DFT results

Cu3ZnSb2 (P-4m2) by DFT (r2SCAN) -> volume 16.9 Å3/atom
NaBaSb (P63/mmc) by DFT (r2SCAN) -> enthalpy of formation -1.03 eV atom⁻¹
CsLiWO4 (I-4) by r2SCAN+rVV10 -> volume 20.0 Å3/atom
Gd2MgHg (Fm-3m) by DFT (r2SCAN) -> mass density 8.39 g/cm^3, E_hull (compound itself excluded from the hull) 52 meV atom⁻¹, cohesive energy 2.85 eV atom⁻¹, D(E_F) 0.64 per eV per atom
BaLuScO4 (C2/m) by DFT (PBEsol) -> mass density 7.12 g/cm^3
Be2AlB2 (I4/mmm) by DFT (r2SCAN) -> enthalpy of formation -0.01 eV atom⁻¹
EuGeF6 (R-3m) by r2SCAN+rVV10 -> mass density 5.75 g/cm^3, E_hull (compound itself excluded from the hull) -9 meV atom⁻¹, cohesive energy 4.80 eV atom⁻¹
Cs4Rb3Fe2F11 (I4mm) by r2SCAN+U -> largest atomic magnetic moment 3.43 μ_B, net magnetization 0.00 T
Pd2IBr3 (Cc) by HSE06+D3 -> enthalpy of formation -0.38 eV atom⁻¹
RbCoO2 (I-42d), start: HSE06 by G0W0 from HSE06 -> G₀W₀(HSE06) fundamental gap 3.26 eV, minimum spin-conserving direct band gap (HSE06+G0W0) 3.27 eV, CBM exchange splitting (G0W0, HSE06 starting point) 0.00 eV, exchange splitting of the valence band maximum from G0W0 on top of HSE06 0.00 eV
GdC4 (C2/m) by DFT (r2SCAN) -> mass density 5.88 g/cm^3, cohesive energy 7.05 eV atom⁻¹, D(E_F) 0.26 per eV per atom
CoMn2F6 (P-1) by r2SCAN+U -> net spin moment 1.11 μ_B/atom
CrAsO4 (P-421m) by r2SCAN+U -> volume 9.5 Å3/atom
Pa2Co3Si (P63/mmc) by DFT (r2SCAN) -> net spin moment 0.00 μ_B/atom
LiBe2CrO4 (P3m1) by r2SCAN+U -> volume 7.8 Å3/atom
KF2 (R-3m) by r2SCAN+rVV10 -> calculated E_g (direct) 2.10 eV
Gd2OCl4 (P21/m) by r2SCAN+rVV10 -> net spin moment 0.00 μ_B/atom
hexagonal GeSb2Te4 by r2SCAN+rVV10 -> mass density 6.33 g/cm^3, E_hull (compound itself excluded from the hull) 8 meV atom⁻¹, cohesive energy 2.91 eV atom⁻¹ [lab value: density 6.467 g/cm³ (stable, layered, calculated from lattice parameters)]
Na3In2Bi2Sb (Cmcm) by r2SCAN+rVV10 -> net spin moment 0.00 μ_B/atom
MnO (I-4m2) by DFT (r2SCAN) -> net spin moment 0.00 μ_B/atom
Sr2SeS (R-3m) by r2SCANh -> calculated E_gap 3.28 eV
CsBiHf2O6 (Pmm2) by hybrid DFT (HSE06) -> calculated E_g (direct) 5.06 eV
AgS2 (Pa-3) by DFT (PBE) -> mass density 4.69 g/cm^3, E_hull (compound itself excluded from the hull) 23 meV atom⁻¹, cohesive energy 2.89 eV atom⁻¹, D(E_F) 0.47 per eV per atom
Tb2Ir3Cu (R-3m) by DFT (r2SCAN) (remark: 4f moments left out) -> net spin moment 0.00 μ_B/atom
HfPtGa (P63mc) by DFT (r2SCAN) -> net spin moment 0.00 μ_B/atom
ZrFe2Ir4Pt (I4/mmm) by DFT (r2SCAN) -> enthalpy of formation -0.48 eV atom⁻¹
Li2MnCrO4 (C2/c) by r2SCAN+U -> max. AM spin splitting 0.38 eV, mean altermagnetic spin-splitting energy ⟨ΔE⟩ 0.076 eV, energy of the lowest non-altermagnetic order relative to the lowest altermagnetic order 9.5 meV per magnetic atom
rhombohedral BiI3 (R-3) by r2SCAN+D4 -> volume 44.2 Å3/atom [lab value: volume 42.23 Å³/atom (diffraction)]
In3Cr4F12 (R-3m) by r2SCAN+U -> mass density 4.57 g/cm^3, E_hull (compound itself excluded from the hull) 121 meV atom⁻¹
FeScIrO6 (P42nm) by r2SCAN+U -> volume 11.1 Å3/atom
CsCa2InBr6 (R3) by hybrid DFT (HSE06) -> calculated E_gap 4.42 eV
SrTa2F12 (P2/m) by r2SCAN+rVV10 -> net spin moment 0.00 μ_B/atom